formula, space group, case, functional, remark, result, measured
monoclinic Br2 S1 Sr2, #12, -, HSE06+D3, -, lattice parameter along the a axis 4.392 angstrom; c lattice constant 29.77 angstrom; ρ 3.678 g cm⁻³; mean nearest-neighbour distance 3.025 angstrom; average bond length from S to its 6 closest atoms 3.054 angstrom, -
tetragonal Al1 In1 Sc1 Zr1, #139, -, DFT-r2SCAN, -, lattice parameter along the a axis 4.374 angstrom; c lattice constant 17.23 angstrom; ρ 5.601 g cm⁻³; mean nearest-neighbour distance 2.995 angstrom, -
orthorhombic germanium disulfide, #36, -, r2SCAN+rVV10, -, lattice parameter along the a axis 3.412 angstrom; length of lattice vector b 5.907 angstrom; c lattice constant 11.81 angstrom; ρ 3.815 g cm⁻³; mean nearest-neighbour distance 2.404 angstrom; average bond length from S to its 3 closest atoms 2.405 angstrom, GeS2 (β (low-temperature form)): density 2.99 g/cm³
orthorhombic As1 Ir1 Te1, #31, under biaxial strain of -2% in the (100) plane, DFT-r2SCAN, -, lattice parameter along the a axis 3.994 angstrom; length of lattice vector b 4.965 angstrom; c lattice constant 6.086 angstrom; ρ 10.86 g cm⁻³; mean nearest-neighbour distance 2.491 angstrom; shortest As–neighbor distance in the first coordination shell 2.446 angstrom, "unstrained As1 Ir1 Te1 (pyrite-type derivative): density 11.19 g/cm³ (298 K, X-ray density)"
rhombohedral La1 O2 Y1, #166, -, DFT-PBEsol, -, lattice parameter along the a axis 3.819 angstrom; c lattice constant 19.32 angstrom; ρ 5.304 g cm⁻³; mean nearest-neighbour distance 2.227 angstrom, -
tetragonal Ca1 N4 Si2 Zn1, #82, -, DFT-r2SCAN, -, lattice parameter along the a axis 4.848 angstrom; c lattice constant 7.636 angstrom; ρ 4.028 g cm⁻³; mean nearest-neighbour distance 1.863 angstrom, -
monoclinic Cs2 F2 H4 K3 Na1, #5, -, DFT-r2SCAN, -, "lattice parameter along the a axis 6.533 angstrom; length of lattice vector b 13.51 angstrom; c lattice constant 6.539 angstrom; ρ 2.652 g cm⁻³; mean nearest-neighbour distance 2.554 angstrom; ∠(a, c) of the conventional cell 103.5 degrees", -
rhombohedral Pt1 S1 Se1, #166, -, r2SCAN+D3(BJ), -, lattice parameter along the a axis 3.623 angstrom; c lattice constant 32.05 angstrom; ρ 8.373 g cm⁻³; mean nearest-neighbour distance 2.436 angstrom, -
cubic gallium antimonide, -, pressurized to 4 GPa, DFT-PBEsol, -, lattice parameter along the a axis 5.979 angstrom; ρ 5.950 g cm⁻³; mean nearest-neighbour distance 2.589 angstrom; shortest Sb–neighbor distance in the first coordination shell 2.589 angstrom; longest Sb bond length in the first coordination shell 2.589 angstrom; change in cell volume -6.378 %, "GaSb (F-43m) at ambient pressure: density 5.6 g/cm³ (solid at its melting point); GaSb (zincblende, F-43m) at ambient pressure: a = 6.1 Å (298 K)"
tetragonal Hg1 La1 Si1 Zn2, #107, -, DFT-r2SCAN, -, lattice parameter along the a axis 4.278 angstrom; c lattice constant 11.10 angstrom; ρ 8.147 g cm⁻³; mean nearest-neighbour distance 2.698 angstrom, -
half-Heusler TiPtGe, #216, pressurized to 15 GPa, DFT-r2SCAN, -, lattice parameter along the a axis 5.803 angstrom; ρ 10.73 g cm⁻³; mean nearest-neighbour distance 2.513 angstrom; shortest Pt–neighbor distance in the first coordination shell 2.513 angstrom; longest Pt bond length in the first coordination shell 2.513 angstrom; change in cell volume -7.234 %, "TiPtGe (F-43m) at ambient pressure: a = 5.935 Å (powder, diffraction)"
Sn2GeSi, P-4m2, -1.5% biaxial strain in the (001) plane, DFT-r2SCAN, -, lattice parameter along the a axis 4.229 angstrom; c lattice constant 6.135 angstrom; ρ 5.116 g cm⁻³; mean nearest-neighbour distance 2.605 angstrom; shortest Sn–neighbor distance in the first coordination shell 2.597 angstrom; longest Sn bond length in the first coordination shell 2.628 angstrom, -
triclinic Cu1 Ni1 Ru1 Ta1, #2, -, DFT-r2SCAN, -, lattice parameter along the a axis 3.503 angstrom; length of lattice vector b 3.786 angstrom; c lattice constant 3.973 angstrom; ρ 12.74 g cm⁻³; mean nearest-neighbour distance 2.579 angstrom; average bond length from Ta to its 12 closest atoms 2.657 angstrom, -
trigonal boron monosulfide, #164, -, r2SCAN+D3(BJ), -, lattice parameter along the a axis 3.044 angstrom; c lattice constant 6.871 angstrom; ρ 2.583 g cm⁻³; mean nearest-neighbour distance 1.820 angstrom, -
trigonal Ba2 Sr1 Te3, #164, -, DFT-r2SCAN, -, lattice parameter along the a axis 4.909 angstrom; c lattice constant 12.04 angstrom; ρ 4.926 g cm⁻³; mean nearest-neighbour distance 3.454 angstrom, -
famatinite In₀.₂₅Ga₀.₇₅As, -, pressurized to 1.5 GPa, DFT-HSE06, -, lattice parameter along the a axis 5.750 angstrom; c lattice constant 11.48 angstrom; ρ 5.456 g cm⁻³; mean nearest-neighbour distance 2.466 angstrom; shortest As–neighbor distance in the first coordination shell 2.441 angstrom; longest As bond length in the first coordination shell 2.601 angstrom, -
hexagonal vanadium monoselenide, #194, -, DFT-r2SCAN, not the ground state, lattice parameter along the a axis 3.791 angstrom; c lattice constant 6.197 angstrom; ρ 5.594 g cm⁻³; mean nearest-neighbour distance 2.682 angstrom; shortest V–neighbor distance in the first coordination shell 2.682 angstrom; longest V bond length in the first coordination shell 3.098 angstrom, "a = 3.66, c = 5.988 Å (B8_1)"
tetragonal cadmium germanium nitride, #122, -, DFT-r2SCAN, -, lattice parameter along the a axis 4.933 angstrom; c lattice constant 8.638 angstrom; ρ 6.734 g cm⁻³; mean nearest-neighbour distance 1.968 angstrom; shortest N–neighbor distance in the first coordination shell 1.866 angstrom; longest N bond length in the first coordination shell 1.866 angstrom, -
LaScIn2O6, R-3, +1.6% uniaxial strain along [11-20], DFT-r2SCAN, -, lattice parameter along the a axis 5.529 angstrom; c lattice constant 17.09 angstrom; ρ 5.551 g cm⁻³; mean nearest-neighbour distance 2.153 angstrom; shortest In–neighbor distance in the first coordination shell 2.114 angstrom; longest In bond length in the first coordination shell 2.327 angstrom, -
antiperovskite La₃SnN, -, -, DFT-r2SCAN, -, lattice parameter along the a axis 5.111 angstrom; ρ 6.834 g cm⁻³; mean nearest-neighbour distance 2.767 angstrom; average bond length from N to its 6 closest atoms 2.555 angstrom, a = 5.095 Å (cubic antiperovskite)
tetragonal O6 Sc1 Ta1 Zr1, #102, under biaxial strain of +1.2% in the (001) plane, DFT-HSE06, -, lattice parameter along the a axis 4.849 angstrom; c lattice constant 9.433 angstrom; ρ 6.186 g cm⁻³; mean nearest-neighbour distance 2.017 angstrom; shortest Zr–neighbor distance in the first coordination shell 2.086 angstrom; longest Zr bond length in the first coordination shell 2.116 angstrom, -
tetragonal Cu3 Pd1, #139, -, DFT-r2SCAN, -, lattice parameter along the a axis 3.710 angstrom; c lattice constant 7.202 angstrom; ρ 9.953 g cm⁻³; mean nearest-neighbour distance 2.585 angstrom, -
monoclinic Bi1 In1 O6 Sb2, #7, -, DFT-r2SCAN, doubtful: two programs disagree under PBEsol, lattice parameter along the a axis 5.488 angstrom, -
zinc-blende gallium nitride, -, [111] axis strained uniaxially by -1.5%, DFT-r2SCAN, -, lattice parameter along the a axis 4.492 angstrom; ρ 6.136 g cm⁻³; mean nearest-neighbour distance 1.936 angstrom; shortest Ga–neighbor distance in the first coordination shell 1.936 angstrom; longest Ga bond length in the first coordination shell 1.948 angstrom; mean transverse normal strain 0.275 %, "unstrained GaN (zincblende, F-43m): a = 4.5 Å (298 K), density 6.095 g/cm³"
hexagonal ordered Mg₀.₇₅Zn₀.₂₅O, #187, -, DFT-r2SCAN, -, lattice parameter along the a axis 3.477 angstrom; c lattice constant 8.440 angstrom; ρ 3.802 g cm⁻³; mean nearest-neighbour distance 2.007 angstrom; shortest Mg–neighbor distance in the first coordination shell 2.007 angstrom; longest Mg bond length in the first coordination shell 2.113 angstrom, -
trigonal Co2 Pt1, #164, -, DFT-r2SCAN, -, lattice parameter along the a axis 2.637 angstrom; c lattice constant 6.262 angstrom; ρ 13.78 g cm⁻³; mean nearest-neighbour distance 2.486 angstrom; average bond length from Co to its 12 closest atoms 2.589 angstrom, -
MgCd2HgTe4, I-42m, -, DFT-r2SCAN, -, lattice parameter along the a axis 6.531 angstrom; c lattice constant 13.10 angstrom; ρ 5.706 g cm⁻³; mean nearest-neighbour distance 2.814 angstrom, -
rhombohedral Cu1 Ir1 Sr1 Zn1, #160, [11̄00] axis strained uniaxially by -0.5%, DFT-r2SCAN, -, lattice parameter along the a axis 4.307 angstrom; c lattice constant 15.76 angstrom; ρ 8.013 g cm⁻³; mean nearest-neighbour distance 2.601 angstrom; shortest Sr–neighbor distance in the first coordination shell 2.900 angstrom; longest Sr bond length in the first coordination shell 3.747 angstrom, -
hexagonal Al1 H1 P1 Rb1, #186, -, DFT-r2SCAN, -, lattice parameter along the a axis 3.970 angstrom; c lattice constant 12.75 angstrom; ρ 2.756 g cm⁻³; mean nearest-neighbour distance 2.105 angstrom, -
Pd3Zn, Pm-3m, -, DFT-r2SCAN, -, lattice parameter along the a axis 3.872 angstrom; ρ 11.00 g cm⁻³; mean nearest-neighbour distance 2.738 angstrom; shortest Zn–neighbor distance in the first coordination shell 2.738 angstrom; longest Zn bond length in the first coordination shell 2.738 angstrom, -
rhombohedral ordered CaS₀.₅Se₀.₅, #166, [0001] axis strained uniaxially by -1.5%, DFT-r2SCAN, -, lattice parameter along the a axis 4.133 angstrom; c lattice constant 19.88 angstrom; ρ 3.239 g cm⁻³; mean nearest-neighbour distance 2.889 angstrom; shortest Ca–neighbor distance in the first coordination shell 2.872 angstrom; longest Ca bond length in the first coordination shell 2.939 angstrom, -
cubic Al1 Ca1 F6, #225, [111] axis strained uniaxially by +1.5%, DFT-r2SCAN, -, lattice parameter along the a axis 8.076 angstrom; ρ 2.284 g cm⁻³; mean nearest-neighbour distance 1.849 angstrom; shortest Ca–neighbor distance in the first coordination shell 2.246 angstrom; longest Ca bond length in the first coordination shell 2.246 angstrom; mean transverse normal strain -0.676 %, -